First-principles data

Calculations on PtNi in P3m1 (biaxial ε<sub>∥</sub> = -0.8%, (11-20) plane) with GGA-PBE yield a unit cell dimension a of 2.696 angstrom, a lattice parameter c of 12.75 angstrom, a mass density of 15.64 g/cm3, a mean nearest-neighbour (NN) spacing of 2.554 angstrom, a minimum distance from Ni to its nearest neighbors of 2.439 angstrom and a longest Ni–neighbour distance in the first coordination sphere of 2.726 angstrom.

Calculations on TiNbSr<sub>2</sub>O<sub>6</sub> in P4/mmm (biaxial ε<sub>∥</sub> = -0.5%, (001) plane) with GGA-PBEsol yield a unit cell dimension a of 3.943 angstrom, a lattice parameter c of 7.935 angstrom, a mass density of 5.547 g/cm3, a mean nearest-neighbour (NN) spacing of 2.118 angstrom, a minimum distance from Sr to its nearest neighbors of 2.709 angstrom and a longest Sr–neighbour distance in the first coordination sphere of 2.887 angstrom.

Calculations on AuCu3-type In<sub>3</sub>Y with GGA-PBE yield a unit cell dimension a of 4.651 angstrom, a mass density of 7.151 g/cm3 and a mean nearest-neighbour (NN) spacing of 3.289 angstrom. Measurements on In3Y (Pm-3m) find a = 4.593 Å.

Calculations on AlIn<sub>2</sub>ScO<sub>6</sub> in R3 with GGA-PBEsol yield a unit cell dimension a of 5.280 angstrom, a lattice parameter c of 14.06 angstrom, a mass density of 5.835 g/cm3 and a mean nearest-neighbour (NN) spacing of 1.987 angstrom.